Computed values

When Co2La3Mg3 (C2/m, No. 12) is calculated with r2SCAN, the antiferromagnetic ordering temperature is 140 K, the energy span of the magnon dispersion is 563 meV, the maximum magnon propagation speed is 43 km s⁻¹ and the lowest magnon velocity is 16 km s⁻¹.
When AgCCoLa2 (P4/mmm, No. 123) is calculated with r2SCAN (remark: The state that began with all its spins parallel has lost its moments, and lies 47 meV per spin above this order in r2SCAN, which is far less than parallel spins do in the model. So its spins don't follow the model, and none of these values can be relied on), the antiferromagnetic ordering temperature is 274 K.
When CrFeRuSi (F-43m, No. 216) is calculated with r2SCAN, the antiferromagnetic ordering temperature is 67 K, the MFA critical temperature Tc is 91 K, the Weiss temperature θW is -416 K, the energy span of the magnon dispersion is 198 meV, the maximum magnon propagation speed is 34 km s⁻¹ and the lowest magnon velocity is 24 km s⁻¹.
Measurements on Mn2O5Sr2 (Pbam) find a Néel temperature of 375 K (by neutron diffraction, on a powder). When Mn2O5Sr2 (Cmmm, No. 65) is calculated with r2SCAN, the antiferromagnetic ordering temperature is 366 K, the energy span of the magnon dispersion is 102 meV and the lowest magnon velocity is 15 km s⁻¹.
When Hf2Mn2In (Cmmm) is calculated with r2SCAN, the antiferromagnetic ordering temperature is 273 K, the MFA critical temperature Tc is 483 K, the Weiss temperature θW is 411 K, the energy span of the magnon dispersion is 204 meV and the maximum magnon propagation speed is 9.5 km s⁻¹.
When FeMnNb6 (I4/mmm, No. 139) is calculated with r2SCAN, the antiferromagnetic ordering temperature is 679 K, the MFA critical temperature Tc is 930 K, the Weiss temperature θW is 609 K, the energy span of the magnon dispersion is 335 meV and the maximum magnon propagation speed is 34 km s⁻¹.
We ran r²SCAN+U on Rb2NiO2 (I4/mmm) and found that its antiferromagnetic ordering temperature is 1.1 K.
When SrFeRuAs2 (I-4m2) is calculated with r2SCAN, the antiferromagnetic ordering temperature is 573 K.